Computed values

Q: What does GGA-PBEsol give for AsNaSn in No. 160 (remark: doubtful)?
A: The static dielectric constant is 17.

Q: What does r²SCAN give for Rb2K2BeP2 in R3m?
A: The static dielectric constant is 8.

Q: What does GGA-PBEsol give for La4C4S3O in Cm?
A: The static dielectric constant is 17.

Q: What does r²SCAN give for ZnS (zinc(II) sulfide) in No. 186?
A: The static dielectric constant is 9.
Measurements on ZnS (F-43m) find a static permittivity of 8.9 (300 K, oscillator fit to infrared reflectivity).

Task: estimate the GGA-PBEsol result for Al2GaN3 in No. 44 (at 5 GPa).
Answer: static dielectric constant 9

Q: What does GGA-PBEsol give for HfO2 in Pca21?
A: The static dielectric constant is 22.
In the lab, HfO2 (orthorhombic ferroelectric, Pca21) shows a static permittivity of 30 (approximate value, polycrystalline film).

Task: estimate the r²SCAN+D3(BJ)-ATM result for Li5PS in P4/mmm (-0.8% uniaxial strain along [001]).
Answer: static dielectric constant 14

Q: What does r²SCAN give for B2KO6Sb in No. 148?
A: The static dielectric constant is 6.

Task: estimate the AM05 result for ordered Cs0.5Rb0.5LiSe in No. 99.
Answer: static dielectric constant 9

Q: What does GGA-PBEsol give for InRbS4Y2 in No. 187 (+1% biaxial strain in the (11-20) plane)?
A: The static dielectric constant is 18.

Task: estimate the r²SCAN result for KNa2SbO4 in I-42m (on the lattice of RbNa2SbO4).
Answer: static dielectric constant 8

Q: What does GGA-PBEsol give for Pb2O3 in P21/c (+3% uniaxial strain along [100], other dimensions held) (remark: doubtful)?
A: The static dielectric constant is 32.
As measured, unstrained Pb2O3 (P21/c) has a static permittivity of 15 (powder, 300 K, dielectric measurement).

Q: What does GGA-PBEsol give for chalcopyrite zinc silicon nitride (at 15 GPa)?
A: The static dielectric constant is 9.

Q: What does GGA-PBEsol give for Ba2ScTaO6 in I4/m (on the lattice of Sr2ScTaO6)?
A: The static dielectric constant is 34.

Q: What does r²SCAN give for CdZnS2 in I-42d?
A: The static dielectric constant is 9.

Task: estimate the r²SCAN result for Cu2LaLuO2Se2 in No. 99 (-1% biaxial strain in the (100) plane).
Answer: static dielectric constant 20

Task: estimate the r²SCAN result for Cl2HK in No. 140.
Answer: static dielectric constant 8

Q: What does r²SCAN+D3(BJ) give for zinc-blende magnesium selenide (+2.4% biaxial strain in the (111) plane)?
A: The static dielectric constant is 7.

Q: What does GGA-PBEsol give for MgSnF6 (magnesium hexafluorostannate) in No. 225?
A: The static dielectric constant is 5.

Task: estimate the GGA-PBEsol result for Na2CdSiSe4 in I-42m.
Answer: static dielectric constant 14

Q: What does r²SCAN give for GaO4Rb2Sc in No. 10?
A: The static dielectric constant is 17.

Q: What does r²SCAN give for BaSnO3 in Cmcm?
A: The static dielectric constant is 14.
Experimentally, BaSnO3 (Pm-3m) has a static permittivity of 18 (298 K, at 2.5 MHz).

Task: estimate the GGA-PBEsol result for Ag2Cl3Cs in No. 71 (on the lattice of RbAg2Cl3).
Answer: static dielectric constant 8

Task: estimate the r²SCAN result for AsB2P in No. 115 (at 16 GPa).
Answer: static dielectric constant 9